Computed values

With r2SCAN, we obtain for Sc substituting for Y in SrYIr4 (F-43m) (1 in 4) a unit cell dimension a of 7.593 Å, a mean distance between the dopant and its 16 nearest neighbours of 3.139 Å and a ΔV/V (per-atom volumes) of -0.781 %.
With r2SCAN, we obtain for TaV2Rh3Ni6 (C2/m) a bulk modulus B0 of 251 GPa.
With PBEsol, we obtain for MgMo2Si2 (P4/mbm) an elastic modulus C33 of 349.2 GPa, an elastic modulus C44 of 124.6 GPa, a Voigt-Reuss-Hill Poisson ratio ν_VRH of 0.241, a speed of sound (longitudinal, polycrystalline) of 7.307 km s⁻¹, a vt (polycrystal) of 4.266 km s⁻¹ and a θD from the mean sound velocity of 579.3 K.
With r2SCAN+rVV10, we obtain for 4H-SnS2 (P63mc) a calculated largest Eg near the Fermi energy of 1.559 eV and a calculated E_LUMO − E_HOMO of 1.559 eV. In experiments on it, the band gap is 2.22 eV (4-layer polytype, optical absorption).
Calculations on neutral Li at an interstitial site in Sn3Br2I4 (P-3m1) (36 atoms per supercell) with HSE06 (remark: doubtful) yield a net magnetic moment of the simulation cell (spin only) of 0.000 μ_B and a highest spin magnetic moment among all atomic sites of 0.035 μ_B.
Calculations on the (11-20) surface of Ba4SiGe (R-3m) (t_film = 11.1 Å) with r2SCAN yield a calculated Eg^dir of 0.239 eV.
With vdW-DF3-opt1, we obtain for Au replacing Ti in 1T-TiSe2 (P-3m1) (1 of 9 replaced) (remark: doubtful: it includes the strain energy of another functional's geometry) a ΔE_sub of 4.40 eV.
With HSE06, we obtain for the (10-11) surface of Cu7Al6 (R-3m) (t_film = 4.1 Å) (remark: doubtful: it includes the strain energy of another functional's geometry) a surface energy of 1.27 J m-2.
Calculations on a sheet of Mo3S3SeTe2 (Cm) (1 layer) with rVV10 (remark: doubtful) yield an electron effective mass m* of 0.73 mₑ.
With PET-OMat-S (machine-learned potential), we obtain for SrAuBi (P-6m2) a heat of formation of -0.68 eV/atom.
Calculations on Au replacing Fe in FePt3 (P4/mmm) (1 of 8 replaced) with SevenNet-l3i5 (machine-learned potential) yield a ΔE_sub of 2.37 eV.
With AM05, we obtain for Ge replacing Ru in RuAl6 (Cmcm) (1 of 4 replaced) a DOS within ~0.4 eV of EF of 0.374 states/eV per atom.
With r2SCAN+SOC, we obtain for a neutral Ag vacancy in BaMg6Ag2 (P4/mmm) (36-atom cell) a DOS within ~0.4 eV of EF of 0.486 states/eV per atom.
With PBEsol, we obtain for Sb substituting for Te in Pb6S5Te (P2/m) (1 in 4) (remark: doubtful) a ΔE_sub of 1.12 eV.
Calculations on a neutral missing Mg atom in MgAc2O4 (I4/mmm) (35-atom cell, chemical potentials of the pure elements) with MS2 (remark: doubtful: it includes the strain energy of another functional's geometry) yield a defect formation energy of 8.18 eV.
Calculations on Ga4BP5 (R3m) with optB86b-vdW yield an electron effective mass m* of 0.24 mₑ.